Mn5Fe5Ga2 (C2/m) / r2SCAN / bulk modulus B 118 GPa
cadmium sulfide (CdS) (Imm2) / r2SCAN+rVV10 / bulk modulus B 29 GPa [experimental value: CdS (hexagonal, P63mc): bulk modulus 59 GPa (polycrystal, 293 K)]
Gd3SiON3H2 (Cmc21) / r2SCAN / bulk modulus B 109 GPa
YB2C2 (P4/mbm) / r2SCAN / bulk modulus B 185 GPa [experimental value: bulk modulus 116 GPa (polycrystal)]
NaHfO(AsO4) (C2/c) / r2SCAN / bulk modulus B 76 GPa
CsInC4 (P6/mmm) / r2SCAN / bulk modulus B 59 GPa
FeGa(AsO4)2 (P3221) / r2SCAN+U / bulk modulus B 31 GPa
InGa3(BO3)4 (P21/c) / r2SCAN+rVV10 / bulk modulus B 206 GPa
Ta2CoAu (P4/nmm) / r2SCAN / bulk modulus B 196 GPa
SrGeO3 (P-1) / r2SCAN / bulk modulus B 80 GPa [experimental value: SrGeO3 (Pm-3m): bulk modulus 203 GPa (powder, synchrotron X-ray diffraction at 22-55 GPa)]
Mn2Ir3Au2 (I4/mmm) / r2SCAN / bulk modulus B 189 GPa
Zn5In4Ga4S17 (I-4) / r2SCAN+rVV10 / bulk modulus B 49 GPa
Pb4Pt3Sn5O24 (P2) / r2SCAN+rVV10 / bulk modulus B 189 GPa
Zn12Sn5Si7N24 (P1) / r2SCAN+rVV10 / bulk modulus B 187 GPa
MgPt2Sn3 (Pn-3m) / r2SCAN / bulk modulus B 111 GPa
La5RhTe4 (P4/nmm) / r2SCAN+rVV10 / bulk modulus B 57 GPa
copper(II) nitrate (Cu(NO3)2) (I41/a) / r2SCAN+U+rVV10 / bulk modulus B 24 GPa
ordered Ge0.125Si0.875 (P21) / r2SCAN+rVV10 / bulk modulus B 93 GPa
cubic cesium silver antimony bromide / r2SCAN+rVV10 / bulk modulus B 28 GPa
Mg4B6O13 (I-43m) / r2SCAN / bulk modulus B 183 GPa
SnTe (Cmcm) / r2SCAN+rVV10 / bulk modulus B 30 GPa [experimental value: SnTe (rock-salt, Fm-3m): bulk modulus 42 GPa]
Cr5O12 (P213) / r2SCAN+U / bulk modulus B 70 GPa
MgGe2TeSe2 (P-3m1) / r2SCAN+rVV10 / bulk modulus B 62 GPa
Sr7Si21N32 (Pm) / r2SCAN / bulk modulus B 167 GPa
TbNi2Ge2 (I4/mmm) / r2SCAN / bulk modulus B 131 GPa
NaCo3O6 (C2/m) / r2SCAN+U+rVV10 / bulk modulus B 80 GPa
NiPt3Zn4 (Cmmm) / r2SCAN / bulk modulus B 190 GPa
NiIn (Cmcm) / r2SCAN / bulk modulus B 111 GPa
ZrSnO3 (R-3) / r2SCAN / bulk modulus B 30 GPa
YPd2Si (Pnma) / r2SCAN / bulk modulus B 136 GPa
Tl2Ge2O7 (C2/m) / r2SCAN / bulk modulus B 121 GPa
CsZn4Ga5Se12 (P1) / r2SCAN+rVV10 / bulk modulus B 42 GPa